{"compound": "(11-20) L11 NiCu surface", "system": "t_film = 5.0 Å", "method": "DFT (PBE)", "DOS within ~0.2 eV of EF [states/eV per atom]": 1.243, "spin polarization near the Fermi level [%]": -64.61, "highest spin moment of any atom [μB]": 0.490}
{"compound": "Ge2 N4 Si1", "space_group": "P21/m", "system": "substitutional Al on the Ge site (site 2 of 2), 1/8 substitution", "method": "DFT (PBEsol)", "a-axis length [angstrom]": 7.881, "cell length b [angstrom]": 3.017, "unit-cell parameter c [angstrom]": 7.919, "average distance from the dopant site to its 4 nearest neighbors [angstrom]": 1.844, "per-atom volume change ΔV/V0 [%]": 0.270}
{"compound": "beta-molybdenum digermanide", "system": "substitutional Bi on the Ge site, 1/18 substitution", "method": "MACE-MPA-0 (machine-learned potential)", "substitution energy E_sub [eV]": 2.20}
{"compound": "CdTe (cadmium telluride)", "system": "(110) surface plane, t_film = 11.7 Å", "method": "HSE06@PBE", "calculated direct gap Eg,dir [eV]": 1.897, "experimental value": "bulk CdTe (F-43m): band gap 1.56 eV (bulk)"}
{"compound": "(110) zinc-blende gallium(III) nitride surface", "space_group": "F-43m", "system": "t_film = 11.3 Å", "method": "HSE06@PBE", "calculated band gap [eV]": 2.59, "experimental value": "bulk GaN (F-43m): band gap 3.28 eV"}
{"compound": "vulcanite copper(II) telluride", "system": "2D slab, 4L", "method": "LDA (VWN)", "calculated band gap [eV]": 0.00}
{"compound": "PbSe (lead(II) selenide)", "system": "2D slab", "method": "DFT (PBEsol)", "ionization energy [eV]": 4.42}
{"compound": "K2Li2HfTiN4", "space_group": "I-42m", "method": "DFT (PBE)", "ΔEf [eV atom⁻¹]": -0.89}
{"compound": "HfN (hafnium mononitride)", "space_group": "P63/mmc", "method": "DFT (PBEsol)", "DOS within ~0.2 eV of EF [states/eV per atom]": 0.256}
{"compound": "ScTaO4", "space_group": "Cmmm", "system": "neutral O vacancy (next to 2 Sc and 1 Ta), 24-atom cell, from the pure elements", "method": "LAK", "remark": "doubtful: it includes the strain energy of another functional's geometry", "ΔEf [eV]": 7.31}
{"compound": "PbBr2 (lead dibromide)", "system": "2D slab", "method": "HSE06 hybrid DFT", "calculated band gap [eV]": 3.64}
{"compound": "(110) Al3 Rh1 surface", "space_group": "P4/mmm", "system": "t_film = 4.0 Å", "method": "DFT-LDA", "work function Φ [eV]": 4.64}